First-principles data

Formula; Symmetry; Theory; Atomic volume [Å3/atom]; experimental value
FeO6Ta2; P42/mnm, No. 136; PET-OMat-S (machine-learned potential); 12.0; volume = 11.52 Å³/atom (diffraction)
AsGaIn2Sb2; Cm, No. 8; PBE; 31.9; -
InBAl2SbP3; Pmm2; PBEsol; 20.9; -
ordered Ga0.8Al0.2As; I-4, No. 82; PET-OMat-S (machine-learned potential); 23.8; -
tetragonal InTe2Tl; I4/mcm, No. 140; PBE; 34.7; volume = 32.28 Å³/atom (diffraction)
příbramite (CuSbSe2); Pnma, No. 62; PET-MAD-S 1.6 (machine-learned potential); 24.2; -
C2SiTa; P3m1, No. 156; PBE; 12.5; -
MgGeP2; Pna21; PET-MAD-S 1.6 (machine-learned potential); 22.3; -
xenotime-type AsO4Sc; -; PBEsol; 11.6; -
CoAgCu3; Imm2; PBE; 12.9; -
In3GaSe2Te2; P3m1; PBE+D3(BJ); 31.3; -
Hg5ZnSe3Te3; Cm; Stillinger-Weber (force field); 29.9; -
TiSnGe4O12; C2; vdW-DF-C09; 13.2; -
AsLaO4; I41/amd, No. 141; PBE; 15.4; -
ordered Al0.75Ga0.25N; P63mc, No. 186; MACE-MPA-0 (machine-learned potential); 10.9; -
L12 FePt3; -; PBEsol; 14.3; volume = 14.42 Å³/atom (diffraction)
ordered Sc0.6In0.4N; C2/m, No. 12; PBE; 12.1; -
SiSn; Cm; vdW-DF-C09; 27.4; -
TaNbV2O10; Pm; PBE; 16.1; -
Li2GeO3; Cmc21; PBEsol; 10.6; volume = 10.66 Å³/atom (diffraction)
ordered In0.75Ga0.25S; Cm, No. 8; LDA; 23.9; -
CuNi; P4/nmm, No. 129; MACE-MPA-0 (machine-learned potential); 11.5; -
AgAuPd2Sn2; P-3m1, No. 164; SevenNet-0 (machine-learned potential); 18.7; -
Hf2YZr; P-6m2, No. 187; PBEsol; 23.5; -
Ir2Pd3; Immm, No. 71; PET-OMat-S (machine-learned potential); 14.9; -
NbP; I41md, No. 109; MACE-MPA-0 (machine-learned potential); 15.5; -
Cu2Sb2Sr; P4/nmm, No. 129; r2SCAN; 22.5; -
rock-salt BrNa; -; PBEsol; 26.0; volume = 26.65 Å³/atom (305 K, diffraction)
AlGa2Li3O6; C2/m, No. 12; LDA; 8.3; -
Ge; -; PBE; 24.1; volume = 22.63 Å³/atom (diffraction)
hexagonal La2O3; P-3m1; SevenNet-0 (machine-learned potential); 16.6; La2O3 (Ia-3): volume = 18.62 Å³/atom (diffraction)
Br3Cl3Cs2Sn; Fmm2, No. 42; LDA; 30.3; -